Simulation summary

Within PBEsol, tetragonal AgCu₂ZrSe₄ (space group I4̄2m, no. 121) is found to have a volume per atom of 23.2 Å3/atom.
monoclinic SnGeSeTe (space group Pm, no. 6) (+1.5% biaxial strain parallel to (001)) was studied in r2SCAN+rVV10, where its volume per atom equals 28.6 Å3/atom.
MoNb2Si3Ge3 (space group C2) was studied in PBEsol, where its volume per atom equals 14.8 Å3/atom.
tetragonal Sr₂Sc₂O₅ (space group P4/mmm, no. 123) was studied in rigid-ion Morse (force field), where its volume per atom equals 14.8 Å3/atom.
Within PBEsol, triclinic NaZnCdInS₄ (space group P1, no. 1) (ordered, space group P1, 60% unlike pairs) (remark: doubtful: it relaxed to a cell whose proportions differ from the given one's by over 8%) is found to have a volume per atom of 23.5 Å3/atom.
Within HSE06, trigonal BaCaAg₂As₂ (space group P3̄m1, no. 164) is found to have a volume per atom of 25.0 Å3/atom.
In experiments on Mn3Sn (P63/mmc), the volume is 15.77 Å³/atom (diffraction). Within r2SCAN+rVV10, hexagonal Mn₃Sn is found to have a volume per atom of 16.2 Å3/atom.
Within LDA, LaHg2Al (space group Fm-3m) is found to have a volume per atom of 23.2 Å3/atom.
Within PBEsol, hexagonal Ti₄AlCN₂ (space group P6̄m2, no. 187) is found to have a volume per atom of 11.3 Å3/atom.
Within PBEsol, Ca2SF2 (space group P-3m1) is found to have a volume per atom of 16.9 Å3/atom.
In the lab, Sn (I41/amd) at ambient pressure shows a volume of 27.05 Å³/atom (diffraction). Within SCAN, bcc Sn (space group Im-3m) (at 1.5 GPa) is found to have a volume per atom of 25.9 Å3/atom.
Within PBEsol, tetragonal Ag₂CdSnTe₄ (space group I4̄2m, no. 121) is found to have a volume per atom of 32.8 Å3/atom.
Within PBEsol, cubic Sr₂RuAlO₆ (space group Fm3̄m, no. 225) (remark: not the ground state) is found to have a volume per atom of 11.3 Å3/atom.
Within EAM (force field), TaTi (space group P4/nmm) (+1.5% biaxial strain in the (100) plane) is found to have a volume per atom of 18.1 Å3/atom.
Within r2SCAN, trigonal MgCdZn₄O₆ (space group P3, no. 143) (-3% biaxial strain parallel to (0001)) is found to have a volume per atom of 12.1 Å3/atom.
Measurements on unstrained TaSe2 (P63/mmc) find a volume of 21.67 Å³/atom (diffraction). Within r2SCAN+D3(BJ), 4Hb-tantalum(IV) selenide (+2.4% biaxial strain parallel to (101̄0)) is found to have a volume per atom of 22.8 Å3/atom.
Within PBEsol, orthorhombic RuCo₄Al₅ (space group Cmmm, no. 65) (-2.4% biaxial strain parallel to (001)) is found to have a volume per atom of 11.4 Å3/atom.
Ti3TaAl2N2 (space group P3m1) was studied in r2SCAN, where its volume per atom equals 13.3 Å3/atom.
cubic MoMg₆ (space group Fm3̄m, no. 225) was studied in r2SCAN, where its volume per atom equals 21.9 Å3/atom.
Within MACE-MPA-0 (machine-learned potential), anhydrous copper nitroprusside (FeCuC₅N₆O) is found to have a volume per atom of 19.9 Å3/atom.
orthorhombic Mg₂In₄AlZnSn₄ (space group I222, no. 23) (-1.5% biaxial strain parallel to (010)) was studied in PBEsol, where its volume per atom equals 23.8 Å3/atom.
rhombohedral Rb₃K₂LiAs₂ (space group R3̄m, no. 166) was studied in r2SCAN, where its volume per atom equals 34.2 Å3/atom.
Ga2Al4N3P3 (space group Cm) (+2% biaxial strain in the (100) plane) was studied in HSE06, where its volume per atom equals 15.4 Å3/atom.
When LiTaO3 (R3c) at ambient pressure is measured, the volume is 10.56 Å³/atom (diffraction). Within HSE06, orthorhombic lithium metatantalate (LiTaO₃) (space group Pnma, no. 62) (under an applied pressure of 3 GPa) is found to have a volume per atom of 9.8 Å3/atom.